Simulation summary

r2SCAN+D4 predicts that YAuCl₆ (C2, #5) has a theoretical band gap of 1.38 eV.
r2SCAN meta-GGA predicts that Zn₂Mo₃O₈ (P6₃mc, #186) has a theoretical minimum vertical gap between the valence and conduction bands of 1.93 eV. As measured, Zn2Mo3O8 (P63mc) has a smallest direct gap of 1.9 eV (single crystal, photoelectrochemical photocurrent spectrum).
r2SCAN+rVV10 gives Ti(SCN)₂Cl₂ (P1̄, #2) a ΔHf of -0.57 eV per atom.
r2SCAN+rVV10 predicts that Li₂AuP (Cmcm, #63) has a density ρ of 6.12 g/cm^3, an energy relative to the most stable decomposition products of 10 meV atom⁻¹, an E_coh of 3.26 eV per atom and a density of states at the Fermi level of 0.02 per eV per atom.